Computed values

According to SevenNet-0 (machine-learned potential), the strontium lead tin oxide SrPbSn₂O₆ [P4/mmm] has a volume of 14.0 Å^3/atom.

When S2Ti (C2/m) is measured, the volume is 39.12 Å³/atom (diffraction). At the PBE+D3(BJ) level, cubic S₂Ti shows a volume of 18.5 Å^3/atom.

In the lab, ClRb (Fm-3m) shows a volume of 35.60 Å³/atom (diffraction). At the r2SCAN meta-GGA level, rock-salt ClRb shows a volume of 36.2 Å^3/atom.

At the DFT (PBEsol) level, PbSiTi₂ [P6̄m2] (-0.5% (0001) biaxial strain) shows a volume of 19.1 Å^3/atom.

According to DFT (PBEsol), GePt₃Si₂Ti₃ [P6̄2m] has a volume of 15.0 Å^3/atom.

At the DFT (PBE) level, GeO₄Si [C222₁] shows a volume of 15.2 Å^3/atom.

According to PET-OMat-S (machine-learned potential), the lithium tantalum niobium oxide Li₂TaNbO₆ [C2/m] (uniaxial strain ε = +2.4% along [100]) has a volume of 13.1 Å^3/atom.

According to DFT (PBEsol), the gallium aluminum oxide GaAlO₃ [P2₁] (uniaxial strain ε = +1.5% along [100]) has a volume of 14.0 Å^3/atom.

At the optB88-vdW level, CdHgSSe [P3m1] (-3% (0001) biaxial strain) shows a volume of 27.8 Å^3/atom.

According to DFT-LDA, SeTe₈ [C2] has a volume of 31.1 Å^3/atom.

At the MACE-MPA-0 (machine-learned potential) level, HfNb2TiO8 [Cmm2] (+1.5% uniaxial strain along [001]) shows a volume of 12.1 Å^3/atom.

At the WC level, Ge₂N₄Si [I4̄2d] (-1% (001) biaxial strain) shows a volume of 10.8 Å^3/atom.

According to r2SCAN meta-GGA, the tin lead silicide Sn₂PbSi [R3m] (uniaxial strain ε = +2% along [0001]) has a volume of 33.1 Å^3/atom.

When unstrained CuGaSe2 (I-42d) is measured, the volume is 21.76 Å³/atom (293 K, diffraction). At the MACE-MPA-0 (machine-learned potential) level, chalcopyrite CuGaSe₂ (uniaxial strain ε = -1% along [110]) shows a volume of 22.6 Å^3/atom.

At the PET-OMat-S (machine-learned potential) level, the Mn-Os-Pt-Ga compound MnOsPtGa [R3m] (uniaxial strain ε = +4.5% along [0001]) shows a volume of 14.7 Å^3/atom.

Experiment gives unstrained GaMo3 (Pm-3n) a volume of 15.06 Å³/atom (40 K, diffraction). At the r2SCAN meta-GGA level, A15 GaMo₃ [Pm3̄n] (uniaxial strain ε = +1.5% along [001]) shows a volume of 15.2 Å^3/atom.

According to DFT (PBE), the lanthanum lutetium sulfide LaLuS₃ [P3m1] has a volume of 24.5 Å^3/atom.

According to PET-MAD-S 1.6 (machine-learned potential), C54 Al₂Ru has a volume of 13.8 Å^3/atom.

At the PET-OMAD-S (machine-learned potential) level, the tungsten molybdenum oxide W₂MoO₉ [P4/mmm] (external pressure of 2.5 GPa) shows a volume of 13.6 Å^3/atom.

According to SCAN, perovskite CdCsF₃ has a volume of 17.9 Å^3/atom.

At the PET-OMat-S (machine-learned potential) level, GeSiVZr [Pmm2] shows a volume of 16.5 Å^3/atom.

At the MACE-MPA-0 (machine-learned potential) level, the gold lead oxide AuPbO₂ [P6₃/mmc] shows a volume of 18.9 Å^3/atom.

According to CHGNet 0.3.0 (machine-learned potential), ZnCdNF [P3m1] (at 5 GPa) has a volume of 14.2 Å^3/atom.

According to r2SCAN meta-GGA, Al₃AsBi₃In [Cm] (-1.2% (001) biaxial strain) has a volume of 30.5 Å^3/atom.

At the PBE+U level, the strontium scandium cobalt oxide Sr₄Sc₂Co₂O₉ [Fmmm] shows a volume of 15.3 Å^3/atom.

At the r2SCAN meta-GGA level, InGaSb2 [P3m1] shows a volume of 32.1 Å^3/atom.

At the DFT (PBEsol) level, Hf3Bi [P63/mmc] shows a volume of 21.7 Å^3/atom.

At the MACE-MPA-0 (machine-learned potential) level, Zr2HfSiO8 [Cmm2] shows a volume of 11.7 Å^3/atom.

In experiments on Al3Ta (I4/mmm), the volume is 15.75 Å³/atom (293 K, diffraction). According to RPBE, D022 Al₃Ta has a volume of 16.0 Å^3/atom.

As measured, Zr (P63/mmc) has a volume of 23.28 Å³/atom (diffraction). At the DFT-LDA level, α-Zr [P6₃/mmc] shows a volume of 21.8 Å^3/atom.

According to vdW-DF-cx, LiYAgP2 [Pmmm] (+2% uniaxial strain along [010]) has a volume of 17.3 Å^3/atom.

In experiments on unstrained O2Ta (I41/a), the volume is 11.31 Å³/atom (diffraction). According to r2SCAN meta-GGA, rutile O₂Ta [P4₂/mnm] (+0.5% (001) biaxial strain) has a volume of 11.8 Å^3/atom.